Calculated properties

* monoclinic Au2RuTe3 (gold ruthenium telluride) (C2/c): r2SCAN+rVV10 volume 22.5 Å³/atom
* monoclinic Y2CoSnO6 (yttrium cobalt tin oxide) (P2_1/m): r2SCAN+U+rVV10 volume 12.0 Å³/atom
* tetragonal Cr2Si (chromium silicide) (I4/mmm): r2SCAN+rVV10 volume 11.6 Å³/atom
* tetragonal zinc aluminum selenide (P-42c): r²SCAN volume 28.4 Å³/atom; vs experiment: ZnAl2Se4 (I-4): volume = 23.58 Å³/atom (diffraction)
* tetragonal Ag2HgSnTe4 (silver mercury tin telluride) (I-42m): r2SCAN+rVV10 volume 33.3 Å³/atom
* hexagonal Sc3Zr3OsSb2 (scandium zirconium osmium antimonide) (P-62m): GGA-PBEsol volume 21.6 Å³/atom
* rhombohedral Zn4CO (R3m): r²SCAN volume 15.0 Å³/atom
* orthorhombic MgZn2Be2Te5 (magnesium zinc beryllium telluride) (P222_1): r2SCAN+rVV10 volume 26.6 Å³/atom
* orthorhombic MnRuGa6 intermetallic (Pmn2_1): r²SCAN volume 17.0 Å³/atom
* triclinic Cr2RuS5 (chromium ruthenium sulfide) (P-1): r2SCAN+rVV10 volume 16.0 Å³/atom
* monoclinic Y2Co2Ru intermetallic (C2/c): r²SCAN volume 18.7 Å³/atom
* cubic Cu2MgO4 (copper magnesium oxide) (Fd-3m): r²SCAN volume 10.2 Å³/atom
* orthorhombic SrNi4Si (strontium nickel silicide) (Pnma): r²SCAN volume 15.0 Å³/atom
* hexagonal CdFe4V2O12 (cadmium iron vanadium oxide) (P6_3/mmc): r2SCAN+U volume 12.2 Å³/atom
* rhombohedral Ta2Hf3Mg2N8H2 (R-3m): r²SCAN volume 10.5 Å³/atom
* rhombohedral NaFe4N4 (sodium iron nitride) (R-3m): r²SCAN volume 11.2 Å³/atom
* triclinic Ag2Be2SnS5 (silver beryllium tin sulfide) (P1): r2SCAN+rVV10 volume 19.4 Å³/atom
* W2MoN5 (P63/mmc): r²SCAN volume 13.0 Å³/atom
* monoclinic copper(II) chromate (C2/c): r2SCAN+U volume 12.2 Å³/atom
* Al3B (P-3m1): r²SCAN volume 13.6 Å³/atom
* orthorhombic Cu4AlP2 (copper aluminum phosphide) (Amm2): r2SCAN+rVV10 volume 14.8 Å³/atom
* trigonal Al2Sn3N4 (aluminum tin nitride) (P3m1): r2SCAN+rVV10 volume 16.9 Å³/atom
* hexagonal TlAgCd2Te3 (thallium silver cadmium telluride) (P6_3/mmc): r2SCAN+rVV10 volume 32.4 Å³/atom
* tetragonal TiAg5Hg intermetallic (P4mm): r²SCAN volume 17.7 Å³/atom